First-principles data

In2S3 [R-3c] was studied in MACE-MPA-0 (machine-learned potential), where its V/N equals 22.6 Å³/atom. When In2S3 (R-3c) is measured, the volume is 21.83 Å³/atom (diffraction).
Sn2GeSi3N8 [Pm] (under biaxial strain of +1.5% in the (001) plane) was studied in PET-OMat-S (machine-learned potential), where its V/N equals 13.0 Å³/atom.
Within PBE, Mg4As2O9 [P-3] (under 8 GPa) is found to have a V/N of 9.7 Å³/atom.
Within PBE, GaAlBP3 [P3m1] is found to have a V/N of 17.7 Å³/atom.
Within RPBE, FeO [Fm-3m] is found to have a V/N of 10.4 Å³/atom. As measured, it has a volume of 10.12 Å³/atom (298 K, diffraction).
WMoTe4 [P-6m2] (under biaxial strain of -1.5% in the (0001) plane) was studied in rev-vdW-DF2, where its V/N equals 24.8 Å³/atom.
Within PET-OMAD-S (machine-learned potential), Ti2TaMo3 [Cmmm] (under biaxial strain of -2% in the (001) plane) is found to have a V/N of 15.5 Å³/atom.
Within WC, natroxalate (NaCO2) (-1% uniaxial strain parallel to [010]) is found to have a V/N of 11.9 Å³/atom. Experimentally, unstrained NaCO2 (P21/c) has a volume of 11.92 Å³/atom (295 K, diffraction).
Ag5Cl3I2 [Immm] was studied in PET-OMat-S (machine-learned potential), where its V/N equals 24.9 Å³/atom.
MoCo [P-6m2] was studied in PBE, where its V/N equals 13.4 Å³/atom.
Within PBEsol, Zn2HfSiO6 [P21/c] is found to have a V/N of 9.7 Å³/atom.
Sr2TiNbO6 [P4/mmm] (+0.5% biaxial strain in the (001) plane) was studied in PBEsol, where its V/N equals 12.5 Å³/atom.
Within PET-OMAD-S (machine-learned potential), MgCdZn2O4 [P3m1] (+2% uniaxial strain parallel to [11-20]) is found to have a V/N of 12.9 Å³/atom.
NbW3S7Se [Pm] (+0.75% uniaxial strain parallel to [010]) was studied in PBE+D3(BJ), where its V/N equals 18.0 Å³/atom.
Within PBEsol, CoGe [F-43m] is found to have a V/N of 17.5 Å³/atom.
GeSi9 [I-4] (under biaxial strain of -2.4% in the (001) plane) was studied in Tersoff (force field), where its V/N equals 19.8 Å³/atom.